Computed values

compound, symmetry, system, theory, remark, result, measured
NSbTe, "P21/c, monoclinic", (001)-plane biaxial strain: +2%, rVV10, -, length of lattice vector a 8.936 Å; b-axis length 4.889 Å; lattice parameter c 9.836 Å; calculated density 4.115 g cm⁻³; nearest-neighbor distance averaged over all atoms 2.241 Å; distance from tellurium to the closest atom in its first coordination shell 2.808 Å, -
CdF2H2MgO2, "Pm, monoclinic", -, LC-ωPBE, -, calculated bandgap 10.44 eV, -
bromellite (BeO), -, "(11-20) plane strained biaxially by +1.5%, remaining dimensions unchanged", r2SCAN meta-GGA, -, nearest-neighbor distance averaged over all atoms 1.656 Å; distance from beryllium to the closest atom in its first coordination shell 1.656 Å; maximum first-shell bond length around beryllium 1.677 Å, -
antifluorite Mg2Si, -, -, r2SCAN meta-GGA, -, "mean phonon thermal conductivity κ_ph at a temperature of 300 K 12.95 W/(m K); isotopically pure lattice thermal conductivity κ_pure at 300 K, averaged over x, y and z 14.09 W/(m K)", thermal conductivity 7.9 W/(m K) (300 K)
CaTlInBr3Cl, Cm, -, GGA-PBEsol, -, formation energy from the elements -1.43 eV atom⁻¹, -
Ca2AlTaO6, R-3, -, r²SCAN+D3(BJ)-ATM, doubtful, m_h* (harmonic average over directions) 2.862 mₑ, -
MgPt2ScY, "I-4m2, tetragonal", (001)-plane biaxial strain: +1%, HSE06 hybrid DFT, -, calculated bandgap 0.00 eV, -
AuBrCsRb, "F-43m, cubic", -, GGA-PBEsol, -, m_h* (harmonic average over directions) 1.207 mₑ; G_VRH 8.84 GPa; E_VRH 22.26 GPa; elastic stiffness coefficient c11 29.29 GPa; elastic stiffness coefficient c12 8.40 GPa, -
Ag2Au3, "C2/m, monoclinic", (001)-plane biaxial strain: -2.4%, EAM (force field), -, minimum optical phonon frequency ω_min at the Γ point (imaginary modes negative) 57.71 cm-1, -
TiPt4Al, Cmmm, +2% biaxial strain in the (001) plane, HSE06 hybrid DFT, -, DOS within ~0.2 eV of E_F 0.340 states/eV per atom; E_strained − E_unstrained 7.247 meV per atom; mean biaxial stress (tension positive) 3.521 GPa, -
CsNaTe, "P-6m2, hexagonal", -, vdW-DF-cx, -, atomic volume 42.1 Å³/atom, -
AlGaIn2S4, "C2, monoclinic", -, AM05, doubtful: it relaxed to a cell whose proportions differ from the given one's by over 8%, calculated minimum direct band gap 1.804 eV, -
BaFGeSc, "P4/nmm, tetragonal", at the lattice parameters of BaAlGeF, HSE06 hybrid DFT, -, minimum optical phonon frequency ω_min at the Γ point (imaginary modes negative) 77.79 cm-1, -
CoPbSn, "Ima2, orthorhombic", -, HSE06 hybrid DFT, -, calculated bandgap 0.00 eV, -
I5K2Li3, "C2/m, monoclinic", applied [001]–[010] shear of +5.4%, HSE06 hybrid DFT, -, calculated bandgap 4.89 eV, -
Ge5N8Sn, "Pm, monoclinic", -, PET-OMAD-S+D3(BJ) (machine-learned potential), -, formation energy from the elements -0.17 eV atom⁻¹, -